Calculated properties

| compound | method | formation energy from the elements [eV per atom] | observed |
|---|---|---|---|
| rock salt thorium nitride | BEEF-vdW, with its ensemble's spread | -1.52 | formation enthalpy = -391.2 kJ/mol (298 K) |
| D019 lanthanum trialuminide | PBE | -0.45 | formation enthalpy = -176 kJ/mol (powder, direct calorimetry) |